| formula | symmetry | system | theory | remark | result | lab value |
|---|---|---|---|---|---|---|
| FeTe (iron telluride) | #194 | constrained to the PdTe lattice | PBEsol+SOC | - | theoretical bandgap energy 0.00 eV | - |
| CuRhSnTi | #216 | - | MACE-MPA-0 (machine-learned potential) | - | wavenumber of the lowest-lying optical phonon at the Brillouin zone centre (negative if imaginary) 101.1 cm^-1 | - |
| Ba₂H₂Se | #164 | - | mBEEF | - | CBM effective mass 0.72 m_e | - |
| BaCdGaPd | #160 | +1% [0001] uniaxial strain | PBEsol | without LO-TO splitting | ω_max(Γ) 175 cm^-1 | - |
| AsFrNa₂S₄ | #121 | +2.25% biaxial (100) strain at constant perpendicular cell length | r2SCAN | - | elastic strain energy 4.404 meV per atom; mean in-plane stress (negative in compression) 1.012 GPa | - |
| Li₃O₄Rh | #65 | (010) biaxial strain, ε = +2% | r2SCAN | - | highest zone-center phonon frequency of the computed cell 683.0 cm^-1; highest spin magnetic moment among all atomic sites 0.938 μB; elastic strain energy 3.720 meV per atom; mean in-plane stress (negative in compression) 3.263 GPa | - |
| Mo₃Nb₄Pt | #47 | +4.5% biaxial (001) strain at constant perpendicular cell length | PBEsol | - | average DOS within approximately ±0.2 eV of the Fermi level 0.776 states/eV per atom; elastic strain energy 95.53 meV per atom; mean in-plane stress (negative in compression) 18.70 GPa | - |
| Bi₆CaIn₃Sr₂ | #12 | - | r2SCAN | - | cell length a 12.12 Å; b 7.055 Å; lattice constant c 8.694 Å; crystal density 8.103 g/cm^3; ⟨dNN⟩ 3.389 Å; β angle of the conventional unit cell 91.33 deg | - |
| HfPdGe | F-43m | - | LDA | - | wavenumber of the lowest-lying optical phonon at the Brillouin zone centre (negative if imaginary) 176.4 cm^-1 | - |
| CMo₂N₂Ta | #8 | - | r2SCAN-L | doubtful: it includes the strain energy of another functional's geometry | formation enthalpy -0.64 eV/atom | - |
| NbW₃ | #71 | - | SevenNet-0 (machine-learned potential) | - | atomic volume 16.6 Å³ per atom | - |
| PdSe₂ (palladium diselenide) | #14 | (001) biaxial strain, ε = -1% | rVV10 | - | atomic volume 22.8 Å³ per atom | unstrained PdSe2 (Pbca): volume = 21.20 Å³/atom (diffraction) |
| BeZn2CdTe4 | P-42m | - | PET-OMat-S (machine-learned potential) | - | wavenumber of the lowest-lying optical phonon at the Brillouin zone centre (negative if imaginary) 45.74 cm^-1 | - |
| AgSF6 | Fm-3m | - | HSE06 | - | bulk modulus B0 22 GPa | - |
| Mg₂O₄Zr | #55 | - | rigid-ion Morse (force field) | - | atomic volume 11.6 Å³ per atom | - |
| AuMg₂Rh | #123 | - | LDA | - | atomic volume 15.2 Å³ per atom | - |
| AsNbS | #71 | - | r2SCAN | - | average DOS within approximately ±0.2 eV of the Fermi level 0.772 states/eV per atom | - |
| Li4NCl | R-3m | -1% biaxial strain in the (0001) plane | rev-vdW-DF2 | doubtful | hole conductivity effective mass (directional harmonic mean) 0.981 m_e | - |
| SrIrCoSi2 | I-4m2 | - | HSE06 | - | formation enthalpy -0.66 eV/atom | - |
| Al3NP2 | Imm2 | - | WC | doubtful: the gap is so narrow that the bands may be inverted | CBM effective mass 0.34 m_e | - |
| orthorhombic silver aluminate | - | - | r2SCAN+D4 | - | theoretical bandgap energy 1.28 eV | band gap = 2.95 eV (orthorhombic β) |
| CaGaRhSr | #160 | - | PBEsol | - | direction-averaged ρλ 16.92 10⁻¹⁶ Ω m²; ρλ perpendicular to the c-axis 15.94 10⁻¹⁶ Ω m²; out-of-plane (c-axis) ρλ product 19.31 10⁻¹⁶ Ω m²; ν_VRH 0.362; longitudinal sound velocity vl (polycrystalline) 3.160 km/s; aggregate shear-wave velocity VS 1.470 km/s | - |
| LiSTl | #156 | - | r2SCAN | doubtful: two programs disagree under PBEsol | signed birefringence (nε − nω) -0.033 | - |
| L12 CrNi₃ | #221 | -1% [001] uniaxial strain | AM05 | - | atomic volume 10.6 Å³ per atom | - |